| Compound | Space group | System | Theory | Result | measured |
|---|---|---|---|---|---|
| h-MgO | P6_3/mmc | at 16 GPa | PBE | computed Eg (direct) 3.926 eV | MgO (Fm-3m) at ambient pressure: band gap 7.83 eV |
| lanthanum lead tin oxide La2PbSnO6 | R-3 | - | SevenNet-0 (machine-learned potential) | bulk elastic modulus 81 GPa | - |
| lutetium scandium aluminum oxide Lu2ScAlO6 | P-6m2 | - | MACE-MPA-0 (machine-learned potential) | volume per atom 12.3 Å³/atom | - |
| Ta3SiC4 | P-43m | +2.25% shear strain between [001] and [110] | PBE | density of states within about 0.2 eV of the Fermi energy 0.541 states/eV per atom; strain energy 1.849 meV per atom; τ 1.991 GPa | - |
| intermetallic YGa2 | P6/mmm | - | SevenNet-0 (machine-learned potential) | ΔHf -0.67 eV atom⁻¹ | formation enthalpy -204.3 kJ/mol (powder, high-temperature direct synthesis calorimetry) |
| intermetallic Fe4Co5Ni | P4/mmm | - | PET-OMat-S (machine-learned potential) | stiffness matrix element C44 122.7 GPa; ν (Hill average) 0.331 | - |
| PdNi3Ge2Si2 | Pm | - | r2SCAN | density of states within about 0.2 eV of the Fermi energy 0.293 states/eV per atom | - |
| lanthanum scandium nitride La3Sc2N5 | C2/m | at 6 GPa | MACE-MPA-0+D3(BJ) (machine-learned potential) | volume per atom 14.6 Å³/atom | - |